In4Al2P3Sb3 (space group P3m1), -1.6% uniaxial strain along [11-20]; PBEsol; calculated band gap 0.00 eV
tetragonal ScInAl2N4 (scandium indium aluminum nitride) (space group P-4m2), at 5 GPa; HSE06; calculated band gap 3.22 eV
RbKAgSb (space group Ama2); HSE12; calculated band gap 1.93 eV
monoclinic BaRh2Zn intermetallic (space group C2/m); r2SCAN+SOC; calculated band gap 0.00 eV
tetragonal Ga2S2Se (space group I41md); GW (G0W0 from PBE); calculated band gap 3.71 eV
tetragonal Ba4GeP (space group P4/mmm); PBEsol; calculated band gap 0.00 eV
rhombohedral In3Ga2P3As2 (space group R3m); HSE06; calculated band gap 0.75 eV
CsLuRuH6 (space group F-43m); HSE06; calculated band gap 3.13 eV
ZnIn2O4 (space group R3m); LDA+U; calculated band gap 0.82 eV
orthorhombic W5Au intermetallic (space group Cmmm), on the lattice of Ta5Au; r2SCAN; calculated band gap 0.00 eV
rhombohedral Mg2Pb2SnS5 (magnesium lead tin sulfide) (space group R3m); HSE06; calculated band gap 0.77 eV
hexagonal gallium(III) sulfide (space group P61), +2% biaxial strain in the (0001) plane; GW (G0W0 from PBEsol); calculated band gap 3.05 eV [measured: unstrained Ga2S3 (α): optical gap = 3.42 eV (77 K)]
hexagonal Ra2SrBr6 (radium strontium bromide) (space group P-62m); LAK; calculated band gap 4.31 eV
orthorhombic GaAl2N3 (gallium aluminum nitride) (space group Immm); PBEsol; calculated band gap 2.63 eV [measured: GaAl2N3 (alloy, P63mc): band gap = 4.87 eV (film, optical transmittance and reflectance)]
trigonal La2AgIn3 intermetallic (space group P3m1), at 1.5 GPa; HSE06; calculated band gap 0.00 eV
monoclinic La6P2SeS3 (space group C2); r2SCAN+D4; calculated band gap 0.00 eV
orthorhombic RuPtRhAl3 intermetallic (space group Amm2); r2SCAN; calculated band gap 0.00 eV
rhombohedral IGZO (space group R3m), at 16 GPa; DSH; calculated band gap 4.65 eV [measured: InGaZnO4 (R-3m) at ambient pressure: band gap = 3.27 eV (powder, optical gap)]
rhombohedral In7PAs4Sb2 (space group R3m); r2SCAN0+SOC (remark: doubtful: the k-mesh, or the interpolation on it, may be too coarse); calculated band gap 0.40 eV
Cs2K3NaH4F2 (space group C2), +1.5% biaxial strain in the (001) plane, other dimensions held; mTASK; calculated band gap 7.35 eV
rhombohedral Pb5Se4Te (space group R-3m), -1% biaxial strain in the (0001) plane; HISS+SOC (remark: doubtful: the gap is so narrow that the bands may be crossed or inverted); calculated band gap 0.04 eV
orthorhombic CdZnTe2 (cadmium zinc telluride) (space group Pmc21); PBE0; calculated band gap 2.47 eV
tetragonal BaSr3Ni4Si4 (barium strontium nickel silicide) (space group I4mm), +1.5% biaxial strain in the (100) plane; HSEsol; calculated band gap 0.00 eV
BaPdZn2 (space group R-3m); vdW-DF-cx; calculated band gap 0.00 eV
ScGaAl2N4 (space group P4mm), at 6 GPa; HSE06; calculated band gap 1.85 eV
orthorhombic Bi4O4TeSe (space group Cmmm); HSE06; calculated band gap 0.75 eV
tetragonal LuCoPO (space group P4/nmm); HSE06; calculated band gap 0.00 eV
monoclinic Nb4Ge3Sn (space group Pm); HSE06; calculated band gap 0.00 eV
Zn2TiSe2S2 (space group Fmm2); HSE06; calculated band gap 1.89 eV
monoclinic K2HSBr (space group P21/m); LDA; calculated band gap 3.44 eV
rhombohedral V6Mo intermetallic (space group R-3), +3% biaxial strain in the (0001) plane; HSE06; calculated band gap 0.00 eV
KHgF (space group P4/nmm); HSE06 (remark: doubtful: it relaxed to a cell whose proportions differ from the given one's by over 8%); calculated band gap 1.90 eV